First-principles data

Hg3 N4 W1 in I-42m, uniaxial [001] strain of +1% | MACE-MPA-0 (machine-learned potential) | strain-induced change in total energy 0.264 meV per atom | uniaxial stress (tension positive) 0.498 GPa
Li3 Te4 V1 in P-43m | PET-OMAD-S (machine-learned potential) (remark: without LO-TO splitting) | ω$_{max}$(Γ) 371 cm-1
C$_{8}$H$_{10}$N$_{2}$Se$_{6}$ in P1 | rVV10 | volume per atom 14 A^3/atom
Mg1 O6 Sc2 Sn1 in R3 | DFT (LDA) | electron effective mass m* 0.56 m₀
Ge2 Hg1 S2 Te1 in P-3m1, pressure: 4.5 GPa | DFT (r2SCAN) | volumetric strain -5.911 %
PdCu in Pmmn, on the lattice of PdAg | r2SCAN+rVV10 | Fermi velocity averaged over the Fermi surface 4.194 10⁵ m/s
Cr1 Mn3 Mo4 in P4/mmm | PBEsol+DMFT | computed band-gap energy 0.0 eV
Ag1 Bi1 Cu1 in I4/mmm, uniaxial [100] strain of +2.4% | PBEsol+D3(BJ) | DOS near E$_{F}$ (about ±0.2 eV) 0.414 states/eV per atom | strain-induced change in total energy 2.608 meV per atom | uniaxial stress (tension positive) 1.942 GPa
Na2LaYS4 in P2/m, on the lattice of Na2LaYSe4 | DFT (r2SCAN) | computed E$_{g}$^dir 3.052 eV
Au1 In3 Pd1 in P2/m | DFT-PBEsol | DOS near E$_{F}$ (about ±0.2 eV) 0.269 states/eV per atom
Cl1 I2 Li3 in Imm2 | MACE-MPA-0 (machine-learned potential) | volume per atom 29 A^3/atom
Al1 Ga1 Hg1 Ni3 in Pmmm, (001) biaxial strain, ε = -0.5% | DFT (r2SCAN) | longest Ga bond length in the first coordination shell 2.503 Å | ε$_{zz}$ (z normal to the (001) plane) 0.603 %
alpha-BeI2 in Ibam | r2SCAN+D3(BJ) (remark: doubtful) | hole effective mass (harmonic mean over directions) 1.964 m₀
C$_{5}$H$_{10}$N$_{2}$NiO$_{8}$ in P-1, pressure: 4 GPa | rVV10 (remark: doubtful: the cell isn't fully relaxed) | volume per atom 8 A^3/atom; vs measured: C5H10N2NiO8 (P-1) at ambient pressure: volume = 9.37 Å³/atom (200 K, diffraction)
ullmannite-type IrBiSe, +1.6% [111] uniaxial strain, lateral dimensions fixed | WC | computed band-gap energy 0.5 eV
Co2 Mn8 Pd1 Pt1 in C2/m | DFT-PBEsol (remark: doubtful) | average Mn-site bond length (12 nearest neighbors) 2.539 Å
Co3 Fe2 Pt1 in P3m1 | DFT-PBEsol | net magnetization 1.8 Bohr magnetons per atom
Se2 Ti1 in R-3m | DFT (LDA) | DOS near E$_{F}$ (about ±0.2 eV) 0.314 states/eV per atom
Ag1 Ga2 Mn1 Te4 in I-42m | DFT (r2SCAN) | volume per atom 31 A^3/atom
Al1 Ir1 Li1 Nb1 in P-42m, (100) biaxial strain, ε = +0.8% | DFT (r2SCAN) | DOS near E$_{F}$ (about ±0.4 eV) 0.203 states/eV per atom | strain-induced change in total energy 1.448 meV per atom | mean biaxial stress (tension positive) 1.944 GPa
C13H9NSe in P212121, at 4 GPa | MACE-MPA-0+D3(BJ) (machine-learned potential) | lowest optical phonon frequency at Γ (imaginary shown as negative) 30.93 cm-1
C2 Hf4 Mo1 N3 in I4mm | DFT-PBEsol | E$_{form}$ -1.3 eV atom⁻¹
MgMn2SSe2 in Imm2, on the lattice of MgZn2SSe2 | hybrid DFT (HSE06) | θ$_{D}$ from elastic constants 211.8 K
Ag1 Bi3 O6 in P2/m | DFT (r2SCAN) | E$_{form}$ -1.0 eV atom⁻¹
As1 B4 P1 Sb2 in Amm2, pressure: 1 GPa | DFT-PBEsol | Hill shear modulus 107.0 GPa | modulus of elasticity (Hill average) 251.8 GPa | ν$_{VRH}$ 0.177 | longitudinal wave velocity of the polycrystalline aggregate 7.079 km/s | v$_{t}$ (polycrystal) 4.435 km/s
zinc blende GaSb in F-43m | DFT (r2SCAN) | B$_{0}$ 54 GPa; vs measured: bulk modulus = 57 GPa (zincblende)
Ag1 Al1 Hf1 Ni1 in F-43m | hybrid DFT (HSE06) (remark: without LO-TO splitting) | ω$_{max}$(Γ) 296 cm-1
Ti2SnPtS8 in P3m1, -0.8% biaxial strain in the (0001) plane | r2SCAN+rVV10 | strain-induced change in total energy 1.678 meV per atom | mean biaxial stress (tension positive) -1.535 GPa
C$_{10}$H$_{6}$Cl$_{2}$AuI$_{4}$N$_{2}$ in P-1, (001) biaxial strain, ε = -1% | HSE06+D3(BJ) | computed band-gap energy 0.0 eV
Au1 Pd2 Te6 in P-31m | DFT (LDA) | volume per atom 24 A^3/atom
Ga1 Ge1 P1 Se1 in P3m1 | BLYP+D3 (remark: without LO-TO splitting) | ω$_{max}$(Γ) 347 cm-1
ZrSiS4 in I41/amd, at 2 GPa | hybrid DFT (HSE06) | computed band-gap energy 2.5 eV